Calculated properties

crystal & space group & method & bulk modulus [GPa] & measured \\
\hline
tetragonal Li$_{7}$BiS$_{2}$ & I4/mmm & r2SCAN+rVV10 & 37 & - \\
NdScGe & I4/mmm & DFT-r2SCAN & 71 & - \\
NiCrO3(SeO4) & P21 & r2SCAN+U & 35 & - \\
monoclinic InTe & C2/m & r2SCAN+rVV10 & 21 & InTe (I4/mcm): bulk modulus = 28.7 GPa (high-pressure diffraction) \\
tetragonal Ca$_{3}$Os$_{4}$Si$_{4}$ & I4/mmm & DFT-r2SCAN & 86 & - \\
rhombohedral ordered Sc$_{0.5}$In$_{0.5}$N & R$\bar{3}$m & DFT-r2SCAN & 200 & - \\
orthorhombic TiTaB$_{2}$ & Cmcm & DFT-r2SCAN & 260 & - \\
orthorhombic RhPd$_{2}$As$_{6}$ & Pbca & DFT-r2SCAN & 130 & - \\